Computed values

wurtzite ZnO (P63mc) (+2% uniaxial strain along [11-20], other dimensions held) was studied in PET-MAD-S 1.6 (machine-learned potential), where its energy difference ΔE with respect to the unstrained lattice equals 2.879 meV atom⁻¹ and its uniaxial tensile stress (negative in compression) equals 3.979 GPa.

Within MACE-MPA-0 (machine-learned potential), Cl6Cs2WZr (P-3m1, No. 164) (remark: doubtful: it relaxed to a cell whose proportions differ from the given one's by over 8%) is found to have an E_form of -1.4 eV/atom.

cubic AlSb (+2% biaxial strain parallel to (111)) was studied in r2SCAN+SOC, where its harmonic mean of the directional hole effective masses equals 0.174 mₑ, its energy difference ΔE with respect to the unstrained lattice equals 8.728 meV atom⁻¹ and its average of the two in-plane principal stresses (tension taken as positive) equals 2.317 GPa. Experiment gives unstrained AlSb (F-43m) a hole mass of 0.4 m_e (mean value).

yavapaiite-type BaO8P2Sn (-4.5% [010] uniaxial strain) was studied in GGA-PBE, where its energy difference ΔE with respect to the unstrained lattice equals 14.25 meV atom⁻¹ and its uniaxial tensile stress (negative in compression) equals -6.765 GPa.

Within PET-OMAD-S (machine-learned potential), NbN (Fm-3m) is found to have an E_form of -1.2 eV/atom. As measured, NbN (phase not stated) has a formation enthalpy of -235.1 kJ/mol (298 K).

BaS2 (I4/mmm, No. 139) was studied in r2SCAN+D3(BJ), where its computed energy gap equals 1.6 eV. Experiment gives BaS2 (C2/c) a band gap of 2.72 eV (nanostructure, diffuse reflectance).

Fe20In3C6 (Fm-3m) was studied in GGA-PBE, where its E_form equals 0.1 eV/atom.

Within r²SCAN, Br3Cl3CsKPt (R3m, No. 160) is found to have a computed energy gap of 1.8 eV.

LuNbO8ScTa (P2, No. 3) (+1.5% biaxial strain parallel to (010)) was studied in SevenNet-l3i5+D3(BJ) (machine-learned potential), where its cell volume per atom equals 12 A^3/atom.

Within GGA-PBEsol, Mg2GeO2Se2 (Cm) (-1.5% uniaxial strain along [010]) is found to have a longest Mg bond length in the first coordination shell of 2.133 angstrom and a mean ε_trans of 0.176 %.

A 2D sheet of Mo3S8W (uniaxial ε = +4.5% along the shortest lattice translation) was studied in GLLB-SC, where its computed min. direct gap equals 1.946 eV.

Within GGA-PBEsol, C3Si7 (Imm2, No. 44) (under 4 GPa pressure) is found to have a lattice parameter a of 3.248 angstrom, a b-axis lattice constant of 3.428 angstrom, a cell parameter along the c axis of 24.77 angstrom, a crystallographic density Dx of 2.802 g/cm³, a mean NN distance of 2.013 angstrom and a shortest C–X distance (X in the first shell) of 1.902 angstrom.

Co6Ge3HfSi3 (P-6m2, No. 187) (under 6 GPa pressure) was studied in GGA-PBEsol, where its cell volume per atom equals 12 A^3/atom.

Al2PAs (R3m) (+2.4% biaxial strain in the (0001) plane, other dimensions held) was studied in HSE06@PBE, where its computed energy gap equals 2.1 eV.

wadsleyite (Mg2SiO4) (Imma) (+0.5% uniaxial strain along [001]) was studied in rigid-ion Morse (force field), where its energy difference ΔE with respect to the unstrained lattice equals 0.135 meV atom⁻¹ and its uniaxial tensile stress (negative in compression) equals 0.863 GPa.

Within GGA-PBEsol, Ni4GeSi (Pmn21) is found to have a lattice parameter a of 3.732 angstrom, a b-axis lattice constant of 5.007 angstrom, a cell parameter along the c axis of 7.094 angstrom, a crystallographic density Dx of 8.405 g/cm³ and a mean NN distance of 2.323 angstrom.

GePd3Pt3Si2 (P-62m, No. 189) (+1.2% biaxial strain parallel to (0001)) was studied in GGA-PBEsol, where its computed energy gap equals 0.0 eV.

Within SevenNet-l3i5 (machine-learned potential), AlNO4 (P3_221, No. 154) is found to have a cell volume per atom of 11 A^3/atom.

Within r2SCAN+D3(BJ), rock-salt LaO is found to have an electronic density of states near the Fermi level (within about 0.2 eV) of 0.484 states/eV per atom and a mean magnitude of the group velocity on the Fermi surface of 7.293 10⁵ m/s.

NiAs-type AlAs was studied in GGA-PBEsol, where its lowest zone-center optical phonon frequency (negative if imaginary) equals 156.8 cm-1.

Within HSE06@PBE, In3Ga5P8 (P3m1) is found to have a computed energy gap of 1.3 eV.

Within DFT-LDA, AsCoRu (P4/nmm, No. 129) is found to have an electronic density of states near the Fermi level (within about 0.2 eV) of 1.392 states/eV per atom, a spin polarization near the Fermi level of -5.63 % and a highest spin magnetic moment among all atomic sites of 0.360 μB.

O2PbSn (Cmc2_1, No. 36) was studied in rev-vdW-DF2, where its CBM effective mass equals 0.28 mₑ.

Within GW (G0W0@PBE), SSeZn2 (P-4m2, No. 115) is found to have a computed energy gap of 2.3 eV.

AlNTi2 (P6_3/mmc, No. 194) (-3% biaxial strain parallel to (0001)) was studied in r²SCAN, where its electronic density of states near the Fermi level (within about 0.2 eV) equals 0.430 states/eV per atom.

Within HSE06@PBE, LaNaO6Sn2 (I-42m, No. 121) is found to have a computed min. direct gap of 3.667 eV.

cuprite (Cu2O) (uniaxial ε_[111] = +3%, ε⊥ = 0) was studied in GGA-PBE, where its energy difference ΔE with respect to the unstrained lattice equals 3.838 meV atom⁻¹ and its uniaxial tensile stress (negative in compression) equals 3.214 GPa.

Within revPBE, WZ AsIn (-3% biaxial strain parallel to (0001)) is found to have a lowest zone-center optical phonon frequency (negative if imaginary) of 39.07 cm-1.

Ba2NbO6Sn (P4/mmm, No. 123) was studied in GGA-PBE, where its cell volume per atom equals 15 A^3/atom.

Within DFT-LDA, Cd5S3Se2 (R3m, No. 160) is found to have an E_form of -0.6 eV/atom.

ReSSe (P63mc) was studied in rev-vdW-DF2 (remark: doubtful: it includes the strain energy of another functional's geometry), where its E_form equals -0.2 eV/atom.

Within r²SCAN, CaF2 (Pnma, No. 62) (-1% [010] uniaxial strain) is found to have a cell volume per atom of 12 A^3/atom. As measured, unstrained CaF2 (Fm-3m) has a volume of 13.50 Å³/atom (100 K, diffraction).